Simulation summary

Task: estimate the DFT (r2SCAN) result for Y$_{2}$MgPdO$_{5}$ (Pca2$_{1}$).
Answer: computed electronic band gap 0.66 eV

Task: estimate the DFT (r2SCAN) result for Y$_{3}$RuO$_{7}$ (C222$_{1}$).
Answer: largest site-resolved magnetic moment 1.56 μB, saturation magnetisation μ_0M_s 0.00 T and energetic preference for ferromagnetism over the lowest-lying alternative ordering -15 meV per magnetic atom

Task: estimate the r²SCAN+rVV10 result for NaNdO$_{2}$ (I4$_{1}$/amd) (remark: 4f moments left out).
Answer: magnetization M 0.00 μB per atom

Q: What does DFT (r2SCAN) give for CoAlB4 (Cmmm) (remark: the magnetic order is undecided)?
A: The largest site-resolved magnetic moment is 0.35 μB, the saturation magnetisation μ_0M_s is 0.00 T, the spin polarization ratio at the Fermi energy (absolute value) is 0.00 % and the energetic preference for ferromagnetism over the lowest-lying alternative ordering is -3 meV per magnetic atom.

Q: What does r²SCAN+rVV10 give for Sb$_{4}$Te$_{2}$S (R$\bar{3}$m) (remark: without spin-orbit coupling)?
A: The computed electronic band gap is 0.00 eV.

Task: estimate the DFT (r2SCAN) result for Y$_{2}$CoTi$_{2}$N$_{5}$ (C2/m).
Answer: ρ$_{calc}$ 5.61 g cm⁻³, signed distance to the hull of all other phases (positive above) 226 meV/atom, cohesive energy per atom 6.00 eV atom⁻¹ and density of states at the Fermi energy 0.07 per eV per atom

Task: estimate the PBEsol+DMFT at 600 K, paramagnetic result for Ba$_{4}$Sc$_{2}$Cr$_{4}$HfV$_{2}$As$_{2}$O$_{8}$ (P4/mmm) (double counting: following, bands: pbesol, kelvin: 600).
Answer: paramagnetic DMFT band gap 0.0 eV, DMFT quasiparticle mass enhancement m*/m$_{b}$ 3.45, Sommerfeld coefficient γ per formula unit from DMFT 90.4 mJ/(mol K²), long-lived local magnetic moment (DMFT) 1.94 μB and DMFT instantaneous local magnetic moment 2.77 μB

Q: What does DFT (r2SCAN) give for Cd$_{3}$InCr$_{8}$AsSe$_{3}$S$_{12}$(010) surface (Pm) (remark: may be polar)?
A: The surface formation energy is 0.85 J m⁻².

Q: What does DFT (r2SCAN) give for Sr3Ca2O5 (Immm)?
A: The formation enthalpy is -3.04 eV atom⁻¹.

Q: What does DFT (r2SCAN) give for Ca$_{3}$RuInP$_{4}$ (P2/m)?
A: The ρ$_{calc}$ is 3.73 g cm⁻³, the signed distance to the hull of all other phases (positive above) is 137 meV/atom, the cohesive energy per atom is 4.11 eV atom⁻¹ and the density of states at the Fermi energy is 0.39 per eV per atom.

Q: What does DFT (r2SCAN) give for ScNiSi$_{2}$ (Cmcm)?
A: The volume is 14.7 A^3/atom.

Task: estimate the DFT (r2SCAN) result for CaCoCrVSe6 (Cm).
Answer: volume 22.9 A^3/atom

Task: estimate the DFT (r2SCAN) result for LiAlH$_{4}$ (lithium alanate) (Pnma).
Answer: volume 11.4 A^3/atom
When LiAlH4 (P21/c) is measured, the volume is 11.47 Å³/atom (diffraction).

Q: What does DFT (r2SCAN) give for Cr$_{3}$Pt$_{4}$Ga (P4/mmm)?
A: The formation enthalpy is -0.53 eV atom⁻¹.

Task: estimate the r²SCAN+U result for Lu$_{2}$TiO$_{5}$ (I$\bar{4}$).
Answer: magnetization M 0.00 μB per atom

Task: estimate the DFT (r2SCAN) result for Li$_{2}$BiIO$_{5}$ (P$\bar{1}$).
Answer: formation enthalpy -1.24 eV atom⁻¹